Simulation summary

lead metasilicate [Pm-3m], biaxially strained by -4.5% in the (001) plane | PBEsol | volume 9.8 A^3/atom [lab value: unstrained PbSiO3 (P2/c): volume 14.93 Å³/atom (diffraction)]
Au2Bi2O2SSe [P4mm] | vdW-DF2 | volume 21.0 A^3/atom